Computed values

At the HSE06+BSE level, KO (space group Cmce) (uniaxial strain ε = +0.75% along [100]) shows a binding energy of the first direct exciton of 2.569 eV and a lowest bright exciton energy of 3.147 eV. According to DFT (PBEsol), Bi4CuPd3Sr2 (space group P-4m2) has a formation energy from the elements of -0.52 eV per atom. According to r2SCAN meta-GGA, AuTePSe (space group R3m) has a mean atomic volume of 26.8 Å³/atom. According to HSE06 hybrid DFT, Zr4Si2CN (space group P-3m1) (at the lattice parameters of Ti4Si2CN) has a B0 of 401 GPa. At the DFT (PBEsol) level, Bi3SbO2S4 (space group Cm) (P = 6 GPa) shows a mean atomic volume of 19.4 Å³/atom. According to rev-vdW-DF2, ScICl (space group P1) (P1-type ordering) has a ρ of 4.032 g/cm³, an average nearest-neighbor distance of 2.683 Å, a lattice parameter a of 7.458 Å, a cell length b of 7.566 Å and a lattice constant c of 7.822 Å. According to DFT (PBEsol), TaLa4As2Te (space group P2/m) has a mean atomic volume of 29.4 Å³/atom. At the MEAM (force field) level, Al3Ni2 (space group I4/mmm) (uniaxial strain ε = +1.2% along [100]) shows a strain energy of 0.086 meV atom⁻¹ and a uniaxial stress (tension positive) of 0.209 GPa. At the WC level, CoY (space group Cmcm) (uniaxially strained by -3% along [100], zero transverse strain) shows a N(E) within ~0.2 eV of EF of 0.845 states/eV per atom, an avg. Fermi velocity vF of 1.734 10⁵ m/s, a strain energy of 5.782 meV atom⁻¹ and a uniaxial stress (tension positive) of -3.356 GPa. At the DFT-LDA level, Ga5CoU (space group P4/mmm) shows a formation energy from the elements of -0.33 eV per atom. According to r2SCAN meta-GGA, Cd3PbSeTe3 (space group Pmm2) (-0.5% (001) biaxial strain) (remark: doubtful: two programs disagree under PBEsol) has a hole conductivity effective mass (directional harmonic mean) of 0.972 m₀. According to TM, Co5Ir2Pt3 (space group P3m1) has a N(E) within ~0.2 eV of EF of 1.116 states/eV per atom, a spin polarisation in the vicinity of the Fermi level of -20.67 % and a largest local magnetic moment (spin contribution) of 1.923 μ_B. At the SG4 level, Ni2HfSi2 (space group I4/mmm) (uniaxial strain ε = -1% along [110]) shows a calculated E_gap of 0.00 eV. At the DFT (PBEsol) level, Zr5Sb4 (space group P63/mcm) (-2% (11-20) biaxial strain) shows a mean atomic volume of 21.1 Å³/atom. At the r2SCAN meta-GGA level, ordered Co2Si0.5Ge0.5 (space group Pmn21) shows a lattice parameter a of 3.754 Å, a cell length b of 4.935 Å, a lattice constant c of 7.059 Å, a ρ of 8.545 g/cm³ and an average nearest-neighbor distance of 2.322 Å. According to HSE06 hybrid DFT, BSe (space group R-3m) has a calculated direct gap Eg,dir of 3.944 eV. According to PET-OMat-S+D3(BJ) (machine-learned potential), K3Li2Nb5O15 (space group P4/mbm) has a mean atomic volume of 13.1 Å³/atom. At the BEEF-vdW level, Sn4Si9C (space group Cm) (+1.6% uniaxial strain along [001]) shows a calculated E_gap of 0.00 eV. At the DFT (PBEsol) level, ordered Ta0.5Nb0.5Mo4 (space group P4/m) ((100) plane strained biaxially by +1%, remaining dimensions unchanged) shows a N(E) within ~0.2 eV of EF of 0.509 states/eV per atom, a strain energy of 5.399 meV atom⁻¹ and a mean in-plane normal stress in the tension-positive convention of 5.741 GPa. At the DFT (PBEsol) level, AlMnRuZr (space group F-43m) (uniaxial strain ε = -0.8% along [001]) shows a N(E) within ~0.2 eV of EF of 1.093 states/eV per atom, an avg. Fermi velocity vF of 1.675 10⁵ m/s, a spin polarisation in the vicinity of the Fermi level of -90.43 %, a largest local magnetic moment (spin contribution) of 1.952 μ_B, a magnetocrystalline anisotropy energy (MAE, easy axis positive) of -0.020 meV atom⁻¹ and a magnetocrystalline anisotropy energy density (positive for an easy axis) of -0.217 MJ/m³. At the WC level, Ba3GeS4 (space group P4/mmm) shows a calculated E_gap of 1.35 eV. According to SCAN, WTa2HfO10 (space group P4) (P = 10 GPa) has a mean atomic volume of 12.0 Å³/atom. At the HSE06 hybrid DFT level, SnAlFe6C2 (space group Fm-3m) shows a calculated E_gap of 0.00 eV. At the DFT (PBEsol) level, SnMgCSe (space group Aem2) shows a mean atomic volume of 20.8 Å³/atom. According to HSE06 hybrid DFT, ordered La4BiTe2Se0.5S0.5 (space group C2/m) has a calculated E_gap of 0.00 eV. According to PBEsol+SOC, Na2ThSb2 (space group P-3m1) has a calculated direct gap Eg,dir of 1.006 eV. According to r2SCAN+D3(BJ), WS2 (space group P-6m2) (P = 1 GPa) has a mean atomic volume of 18.1 Å³/atom. As measured, WS2 (R3m) at ambient pressure has a volume of 17.74 Å³/atom (diffraction). According to r2SCAN meta-GGA, Ni3Pt2Co2 (space group R-3m) (uniaxial strain ε = -2.4% along [1-100]) has a mean atomic volume of 12.2 Å³/atom. At the MACE-MPA-0 (machine-learned potential) level, WCdN2 (space group P63/mmc) (at the lattice parameters of ZnWN2) (remark: doubtful: it relaxed to a cell whose proportions differ from the given one's by over 8%) shows a B0 of 502 GPa. According to DFT (PBEsol), Pb4MgS4Se (space group R3m) (remark: doubtful: the gap is so narrow that the bands may be inverted) has a hole conductivity effective mass (directional harmonic mean) of 0.136 m₀. According to DFT (PBEsol), ZrNb3Fe (space group R3m) has a mean atomic volume of 16.5 Å³/atom. At the HSE06 hybrid DFT level, MoCs2I3Br3 (space group P-3m1) (+1% (0001) biaxial strain) shows a net magnetic moment μ of 0.22 Bohr magnetons per atom.